Calculated properties

We ran DFT-LDA on Cu (copper) (Fm-3m, no. 225) ((110)-plane biaxial strain: +0.5%) and found that its mean atomic volume is 11 Å³/atom. In the lab, unstrained Cu (Fm-3m) shows a volume of 11.81 Å³/atom (diffraction).

When In2AlGaSe4 (C2) is calculated with DFT (r2SCAN), the mean atomic volume is 27 Å³/atom.

We ran DFT (PBEsol) on Ti2Ir (I4/mmm, no. 139) and found that its mean atomic volume is 15 Å³/atom.

When NaBTiO4 (I-4, no. 82) is calculated with MACE-MPA-0 (machine-learned potential), the mean atomic volume is 13 Å³/atom.

When Cs2Mg2SnTe4 (C2/m, no. 12) is calculated with DFT-LDA, the mean atomic volume is 36 Å³/atom.

We ran DFT (r2SCAN) on Cu2Sb (dicopper antimonide) (P63/mmc, no. 194) and found that its mean atomic volume is 17 Å³/atom. As measured, Cu2Sb (P4/nmm) has a volume of 16.28 Å³/atom (diffraction).

When ScInCO (R-3m, no. 166) is calculated with DFT (r2SCAN), the mean atomic volume is 14 Å³/atom.

We ran SCAN+rVV10 on ZrSn2S3Se3 (P3m1, no. 156) and found that its mean atomic volume is 25 Å³/atom.

When YVO4 (Cmcm) is calculated with TM, the mean atomic volume is 15 Å³/atom. When YVO4 (I41/amd) is measured, the volume is 13.28 Å³/atom (diffraction).

We ran DFT (PBEsol) on Zn2Co2N (P4/mmm, no. 123) and found that its mean atomic volume is 11 Å³/atom.

When SiW (P4/nmm, no. 129) is calculated with rSCAN, the mean atomic volume is 14 Å³/atom.

When CsKNa2Te2 (P4mm) (+2.4% biaxial strain in the (110) plane) is calculated with hybrid DFT (HSE06), the mean atomic volume is 40 Å³/atom.

When ordered Sn0.25Si0.75 (R3m, no. 160) ((0001)-plane biaxial strain: -0.8%) is calculated with DFT (PBEsol), the mean atomic volume is 23 Å³/atom.

When Mg2Zn3CdS2Se4 (P1, no. 1) ((100)-plane biaxial strain: -4.5%) is calculated with DFT (r2SCAN), the mean atomic volume is 22 Å³/atom.

We ran N12 on SnPbGe3Si3 (Pm) and found that its mean atomic volume is 25 Å³/atom.

We ran PET-OMat-S (machine-learned potential) on IrNi2Ag (R-3m, no. 166) and found that its mean atomic volume is 14 Å³/atom.

When ordered Al1.5Ga0.5S2Te (Cm, no. 8) is calculated with DFT (r2SCAN), the mean atomic volume is 26 Å³/atom.

We ran PBEsol+D3 on wurtzite InN (P63mc) (-1.5% uniaxial strain along [1-100]) and found that its mean atomic volume is 16 Å³/atom. As measured, unstrained InN (P63mc) has a volume of 15.39 Å³/atom (diffraction).

When HfTi3CN (Amm2, no. 38) is calculated with HISS, the mean atomic volume is 13 Å³/atom.

When Ba2Cu3S5 (Cmmm, no. 65) is calculated with MACE-MPA-0 (machine-learned potential), the mean atomic volume is 24 Å³/atom.

When AgMg2GaTe4 (I-42m, no. 121) is calculated with DFT (r2SCAN), the mean atomic volume is 32 Å³/atom.

We ran DFT (r2SCAN) on BaSrCuAg (F-43m, no. 216) and found that its mean atomic volume is 30 Å³/atom.

We ran DFT (PBEsol) on Ti2TaSn (Cmcm, no. 63) and found that its mean atomic volume is 17 Å³/atom.

When Zr4CdGa (I422, no. 97) is calculated with DFT (PBEsol), the mean atomic volume is 21 Å³/atom.

When InGa2P3 (P63mc, no. 186) is calculated with GFN1-xTB (tight binding), the mean atomic volume is 23 Å³/atom.

When ZrNbSn (I4/mmm) (+1% biaxial strain in the (110) plane) is calculated with DFT-LDA, the mean atomic volume is 21 Å³/atom.

We ran hybrid DFT (HSE06) on Mg2SiO4 (dimagnesium silicate) (Cmc21, no. 36) (at a pressure of 10 GPa) and found that its mean atomic volume is 8 Å³/atom. In experiments on Mg2SiO4 (Pnma) at ambient pressure, the volume is 10.34 Å³/atom (diffraction).

When Gd2S3-type scandium sesquioxide is calculated with AM05, the mean atomic volume is 10 Å³/atom. Measurements on Sc2O3 (Ia-3) find a volume of 11.89 Å³/atom (296 K, diffraction).

When ordered PdSi0.25Ge0.75 (Pmm2, no. 25) is calculated with SevenNet-l3i5 (machine-learned potential), the mean atomic volume is 21 Å³/atom.

We ran DFT (PBEsol) on ordered In1.5Ga0.5S2Te (Cm, no. 8) and found that its mean atomic volume is 28 Å³/atom.

We ran PET-MAD-S 1.6 (machine-learned potential) on HfZr2N2 (Immm, no. 71) and found that its mean atomic volume is 14 Å³/atom.

We ran DFT (r2SCAN) on La4O4TeS (Cmmm, no. 65) and found that its mean atomic volume is 21 Å³/atom.